Nb4NiP (space group P4/mcc) by r²SCAN+rVV10, from the Fermi surface -> ⟨ω_p⟩ 2.94 eV
cubic MgPdSn (space group F-43m), wavelength: 633, thickness: 10 by PBEsol -> b* 57, C*_ab 57, total solar absorptance of a smooth, flat surface 23 %, luminous transmittance T_lum at a film thickness of 10 nm 72 %, spectral bandwidth of optical hyperbolicity 0.00 eV
Rb2MgSiSe4 (space group Fddd) by r²SCAN+rVV10 -> computed band-gap energy 2.72 eV
orthorhombic AlCNO2 (space group Pmmn) by r²SCAN+D4 -> net magnetization 0.00 μB/atom
cubic Ba3Pt4V (space group I-43m), wavelength: 633, thickness: 10 by r²SCAN, from the optical spectrum -> Drude plasma energy ħω_p 2.30 eV
Pd2Si (space group P-62m) by r²SCAN, from the optical spectrum -> Drude plasma energy ħω_p 4.51 eV [experiment: plasma energy 2.8 eV (Drude fit to optical constants)]
orthorhombic ClNbO2 (space group Ama2) by optB86b-vdW -> crystallographic density D_x 3.62 g/cm³, ΔE vs. competing phases 23 meV/atom
orthorhombic Na2P2Re (space group Ibam) by r²SCAN+rVV10 -> total solar absorptance of a smooth, flat surface 74 %, plasmonic figure of merit −ε′/ε″ at 633 nm 0.00, reflectance (633 nm) 26 %
monoclinic O3PbTe (space group P21/m) by r2SCAN -> high-frequency dielectric constant ε_∞ 5.04
monoclinic I6K2Te (space group P21/c) by r²SCAN+rVV10 -> net magnetization 0.00 μB/atom
HfZrO2Se2 (space group R3m) by r²SCAN with independent particles and HSE06's gap, where absorption reaches 1 per μm (remark: by direct transitions alone, 0.27 eV above the indirect gap) -> E(α = 1 μm⁻¹) 2.52 eV
orthorhombic AgBa (space group Pnma) by r2SCAN -> cell volume per atom 36.1 A^3/atom [experiment: volume 35.86 Å³/atom (diffraction)]